Simulation summary

* Ba4N4V (P-1): HSE06 calculated VBM–CBM gap 0.37 eV
* Ag5Se3 (C2/m): HSE06 calculated VBM–CBM gap 0.00 eV
* HfN2W (Pnma): r2SCAN calculated VBM–CBM gap 0.00 eV
* Hf3Si2 (P4/mbm): r2SCAN calculated VBM–CBM gap 0.00 eV
* Ge4O9Sn (C2): HSE06 calculated VBM–CBM gap 4.72 eV
* HfTiO4 (P-1): HSE06 calculated VBM–CBM gap 4.92 eV; vs experimental value: HfTiO4 (orthorhombic, Pbcn): optical gap 3.42 eV (nanostructure, nanocrystalline sputtered film, allowed indirect transition, optical transmission)
* KS3TlZr (P21/m): HSE06 with spin-orbit coupling calculated VBM–CBM gap 1.68 eV
* C3La2N6 (R-3c): r2SCAN calculated VBM–CBM gap 4.09 eV
* scheelite-type CaF4Zn: HSE06 calculated VBM–CBM gap 7.63 eV
* tungsten difluoride dioxide (Pmc21): HSE06+D3 calculated VBM–CBM gap 3.96 eV
* Er2MgSe4 spinel: HSE06 (remark: 4f levels left out) calculated VBM–CBM gap 2.18 eV
* HgSe5Zn4 (R3m): HSE06 calculated VBM–CBM gap 1.26 eV
* O5Pb3Sn (P21): HSE06 calculated VBM–CBM gap 3.28 eV
* RbBaPS4 (Pnma): HSE06 calculated VBM–CBM gap 3.54 eV
* Cl3LiNa2 (P-3m1): HSE06 calculated VBM–CBM gap 6.81 eV
* CaLa2Te4 (I-42d): HSE06 calculated VBM–CBM gap 1.83 eV
* Ag7La8NaO16 (P-1): r2SCANh calculated VBM–CBM gap 4.00 eV
* InO6Y3 (Ia-3): HSE06 calculated VBM–CBM gap 4.01 eV; vs experimental value: Y1.5In0.5O3 (alloy, Ia-3): band gap 4.7 eV (film, UV-vis transmission)
* Ni5Rh4 (I4/mmm): r2SCAN calculated VBM–CBM gap 0.00 eV
* lanthanum tantalum oxynitride (Fmmm): HSE06 calculated VBM–CBM gap 1.62 eV; vs experimental value: LaTaON2 (perovskite): optical gap 2.0 eV (powder, from absorption onset wavelength, diffuse reflectance)
* CsCdP (P63/mmc): r2SCAN+rVV10 calculated VBM–CBM gap 0.72 eV
* layered LiRhO2 (R-3m): HSE06 calculated VBM–CBM gap 3.38 eV
* Ba24Cr7O48W (Cm): r2SCAN calculated VBM–CBM gap 0.95 eV
* Na4P2Se6 (Cmce): r2SCAN+rVV10 calculated VBM–CBM gap 2.32 eV
* In6MoO12 (R-3): DD-r2SCANH with spin-orbit coupling calculated VBM–CBM gap 4.22 eV
* Cu2S4SnTl2 (Fmm2): HSE06 calculated VBM–CBM gap 1.03 eV; vs experimental value: Cu2S4SnTl2 (Ibam): band gap 1.4 eV (powder)
* F48In7PdSc8 (P-1): HSE06 calculated VBM–CBM gap 2.91 eV
* BaBi4Nb4O18Pb (Amm2): HSE06 calculated VBM–CBM gap 2.82 eV
* schafarzikite-type MgO4Sb2: HSE06 calculated VBM–CBM gap 3.41 eV
* La2Mg5Ag5 (Pmmm): r2SCAN calculated VBM–CBM gap 0.00 eV
* K3Li12O16RbSi4 (I4/m): DD-r2SCANH with spin-orbit coupling calculated VBM–CBM gap 9.11 eV
* potassium orthovanadate (I-42m): r2SCAN calculated VBM–CBM gap 4.19 eV